Computed values

According to DFT-PBEsol, ordered Sc0.6Ga0.2Al0.2N [I4mm, tetragonal] (+1.5% biaxial strain in the (001) plane, other dimensions held) (remark: doubtful: the gap is so narrow that the bands may be inverted) has an electron effective mass m* of 0.23 m_e.

According to DFT-r2SCAN, a sheet of Sb2SeTe2 (+1.5% biaxial strain in its plane) has an electron effective mass m* of 0.13 m_e.

According to TASK, Ge2BiInS5 [P3m1] (remark: doubtful) has an electron effective mass m* of 0.31 m_e.

According to DFT-PBE, beta-Ge3N4 (+1% biaxial strain in the (0001) plane) has an electron effective mass m* of 0.21 m_e.

At the GLLB-SC level, ordered CdS0.5Se0.5 [Cm, monoclinic] (+4.5% shear strain between [100] and [010]) shows an electron effective mass m* of 0.13 m_e.

According to DFT-PBEsol, cesium thallium chloride (CsTlCl3) [Fm-3m, cubic] (-2% biaxial strain in the (001) plane) has an electron effective mass m* of 0.23 m_e.

According to mBJ, beta-Si3N4 [P63/m] (+1.5% uniaxial strain along [0001]) has an electron effective mass m* of 0.52 m_e. In experiments on Si3N4 (amorphous), the electron mass is 0.5 m_e (film, approximate value).

According to DFT-PBEsol, ordered YSc0.5In0.5N2 [R3m, rhombohedral] (at 4 GPa) has an electron effective mass m* of 0.36 m_e.

According to DFT-PBE, SnSi2Ge3 [Imm2, orthorhombic] (remark: doubtful: the gap is so narrow that the bands may be inverted) has an electron effective mass m* of 0.12 m_e.

According to DFT-PBE, AgInAsCl [I212121] (+2% biaxial strain in the (001) plane) (remark: doubtful: the gap is so narrow that the bands may be inverted) has an electron effective mass m* of 0.08 m_e.

According to DFT (LDA), Rb5AgTe3 [P-62m] (at 1 GPa) has an electron effective mass m* of 0.20 m_e.

According to AM05, HfGeSi2O8 [Imm2, orthorhombic] (+2% biaxial strain in the (001) plane) has an electron effective mass m* of 0.36 m_e.

According to DFT-PBEsol, monoclinic WO3 [P21/c, monoclinic] (+2.4% shear strain between [010] and [100]) (remark: doubtful: the cells may differ in a second way, such as a distortion that only some of them made, so their differences needn't come from the stated change) has an electron effective mass m* of 0.40 m_e. Experiment gives unstrained WO3 (P21/c) an electron mass of 0.9 m_e (298 K, approximate value).

According to MS2, PbMgSSe [P-6m2, hexagonal] (remark: doubtful) has an electron effective mass m* of 0.49 m_e.

At the DFT-PBEsol level, ordered Sc0.5In0.5N [P3m1, trigonal] shows an electron effective mass m* of 0.54 m_e.

According to r2SCAN+D4, ordered In0.4Al0.6P0.4As0.6 [R3m, rhombohedral] has an electron effective mass m* of 0.36 m_e.

According to GLLB-SC, zirconium platinum germanide (ZrPtGe) [F-43m, cubic] has an electron effective mass m* of 0.87 m_e.

At the DFT-PBE level, lanthanum lead tantalum oxide (LaPb2TaO6) [C2/m, monoclinic] (-1.5% biaxial strain in the (001) plane) shows an electron effective mass m* of 0.36 m_e.

At the PBE+D3 level, Be2Zn3S3Se2 [R3m] shows an electron effective mass m* of 0.22 m_e.

At the DFT (LDA) level, ordered AlP0.5As0.5 [P3m1, trigonal] (remark: doubtful) shows an electron effective mass m* of 0.31 m_e.

According to DFT-PBEsol, ordered Ba0.5Ca0.5SnO3 [Amm2, orthorhombic] (on the lattice of BaCaTi2O6) has an electron effective mass m* of 0.26 m_e.

According to revTPSS, PbSnO3 [Pm-3m] (on the lattice of PbTiO3) has an electron effective mass m* of 0.27 m_e.

At the DFT-r2SCAN level, MgCdHgSe3 [P3m1] shows an electron effective mass m* of 0.08 m_e.

According to DFT-PBE, Cs3La3Si2Br4 [Cc, monoclinic] (remark: doubtful) has an electron effective mass m* of 0.81 m_e.

According to DFT-PBE, cubic double perovskite Sr2ZnWO6 (at 2 GPa) has an electron effective mass m* of 1.65 m_e.

According to DFT-PBEsol, ordered Ta0.75Nb0.25NO [Cm, monoclinic] (+3% biaxial strain in the (001) plane, other dimensions held) has an electron effective mass m* of 1.15 m_e.

According to GLLB-SC, Si2GeO6 [C2, monoclinic] (+3.6% biaxial strain in the (001) plane) has an electron effective mass m* of 0.60 m_e.

According to DFT-PBE, barium lead titanium oxide (BaPbTi2O6) [Amm2, orthorhombic] (-1.5% biaxial strain in the (001) plane) has an electron effective mass m* of 0.83 m_e.

According to PBE+D3(BJ), InGaSSe [P-6m2] has an electron effective mass m* of 0.13 m_e.

At the DFT-PBEsol level, gallium oxide (Ga2O3) [P-3m1, trigonal] shows an electron effective mass m* of 0.26 m_e. When Ga2O3 (beta, monoclinic, C2/m) is measured, the electron mass is 0.28 m_e.

At the DFT-PBEsol level, Y2GeO5 [C2/c, monoclinic] (+1.2% biaxial strain in the (100) plane) shows an electron effective mass m* of 0.46 m_e.

At the PW91 level, lanthanum scandium aluminum oxide (La2ScAlO6) [P4/mmm, tetragonal] shows an electron effective mass m* of 0.65 m_e.